DFT results

Hf3ZrO8 [Pmm2], neutral O vacancy (site 4 of 6), 24-atom cell by PBE -> largest host-atom relaxation distance 0.139 Å
Ge3Sn [Cm, No. 8] by r2SCAN -> crystallographic density Dx 5.428 g/cm3, average distance from each atom to its closest neighbor 2.522 Å, cell length a 15.50 Å, lattice parameter b 4.162 Å, lattice parameter c 9.963 Å, conventional unit-cell parameter β 106.0 deg
AuCuSn2 [P-3m1, No. 164], (11-20) surface plane, 4.2 Å thick layer by PBEsol -> specific surface energy 0.84 J/m2
GeTe4Zr [Cmc21, No. 36], ultrathin sheet, 2-layer-thick film by LDA -> computed bandgap energy 0.39 eV; vs expt.: GeTe4Zr (Cmc21): optical gap = 0.5 eV (roughly, an indirect gap, at room temperature, from a Tauc plot, on bulk flakes)
Ca2K3O6Sb [Fddd, No. 70], neutral Sb on the Ca site, simulation box of 24 atoms by PBEsol -> average outward breathing displacement of the defect's nearest neighbours -0.043 Å, largest host-atom relaxation distance 0.270 Å
Pb3S2Se [P-3m1], (11-20) surface, 6.3 Å film by HSE06 (remark: doubtful) -> WF 4.40 eV
ClI5Pb3, ultrathin sheet by PBEsol -> mean 2D Young's modulus 13.45 N/m
β-ZrSi [Cmcm], neutral Zr interstitial, 24-atom cell by PBEsol -> largest host-atom relaxation distance 2.122 Å
CdCs2F6Hg [Fm-3m, No. 225] by PBE+D3 -> conduction-band effective mass 0.40 m0
Mg5Zn [P2/m] by PBEsol -> cell length a 5.344 Å, lattice parameter b 3.146 Å, lattice parameter c 14.85 Å
Al5As4P [R3m, No. 160], (11-20) surface plane, 6.0 Å thick layer by PBE -> E_vac − E_VBM 5.39 eV
zincblende InSb [F-43m, No. 216], (110) surface plane, 9.2 Å thick layer by PBE -> E_vac − E_CBM 3.80 eV; vs expt.: electron affinity = 4.59 eV (single crystal, (110) face, photoelectric threshold minus gap)
diaspore (AlHO2) [Pnma, No. 62], (110) surface plane, 5.5 Å thick layer by PBE (remark: doubtful: the cells may differ in a second way, such as a distortion that only some of them made, so their differences needn't come from the stated change) -> specific surface energy 0.99 J/m2; vs expt.: AlHO2 (boehmite, Cmcm): mean surface energy = 0.5 J/m²
CaF2 [Fm-3m], neutral O interstitial, 48-atom cell by PBE -> net spin magnetisation per cell 2 μ_B, largest atomic spin magnetic moment 1.645 μ_B
MgBeO2 [P3m1], (11-20) surface, 4.5 Å film by PBEsol -> specific surface energy 0.94 J/m2
CoSi3Th [I4mm, No. 107], Ga at the Si position (5-fold site), on 1 of 15 sublattice sites by r2SCAN -> cell length a 4.168 Å, lattice parameter c 9.471 Å, avg. dopant–NN distance 2.368 Å, ΔV_atom/V_atom 0.752 %
IrO4Ti [Cmmm, No. 65], neutral missing Ir atom, simulation box of 24 atoms by PBE -> average outward breathing displacement of the defect's nearest neighbours 0.180 Å, largest host-atom relaxation distance 0.266 Å
O3SrZr [Pnma, No. 62], (001) surface plane, 5.8 Å thick layer by rigid-ion Morse (force field) (remark: doubtful) -> specific surface energy 1.75 J/m2
Ga3Al2As2Sb3 [Cm], neutral Sb-on-Al antisite (next to 4 Sb), 30-atom cell by LAK -> computed HOMO-LUMO energy gap ΔEHL 0.000 eV
S3Sb2, ultrathin sheet, in-plane strain εxx = εyy = -0.5% by PBEsol -> E_vac − E_CBM 5.09 eV
AgBrGaN [R3m, No. 160], Si at the Ga position, on 1 of 7 sublattice sites by PBEsol -> cell length a 3.295 Å, lattice parameter c 21.52 Å, mean distance between the dopant and its 3 nearest neighbours 1.784 Å, ΔV_atom/V_atom -0.433 %
BaPd2PAs [P4mm] by PBEsol (remark: doubtful) -> DOS near EF (about ±0.4 eV) 0.411 states/eV per atom
Mo3SSe5, ultrathin sheet by HSE06@PBE (remark: doubtful) -> E_vac − E_CBM 3.63 eV
BaCO3 [C2/m] by MACE-MPA-0 (machine-learned potential) -> V/N 16.5 A^3/atom; vs expt.: BaCO3 (Pnma): volume = 15.22 Å³/atom (diffraction)